First-principles data

TaHfC (P-1) by GGA-PBEsol (remark: doubtful: the cell's symmetry or starting geometry may have kept it from a lower structure) -> DOS within ~0.4 eV of E_F 0.661 states/eV per atom, highest Γ-point phonon frequency of the simulation cell 654.5 cm-1
Gd3YO (Pm-3m), at 0.5 GPa by HSE12s (remark: without LO-TO splitting) -> highest Γ-point phonon frequency 213 cm-1
CsNbO3 (cesium niobate) (P4mm) by SCAN -> volume per atom 17.8 Å3/atom; vs lab value: CsNbO3 (P21/c): volume = 18.67 Å³/atom (diffraction)
Y2RhPd (Fm-3m) by PET-MAD-S 1.6 (machine-learned potential) -> volume per atom 20.7 Å3/atom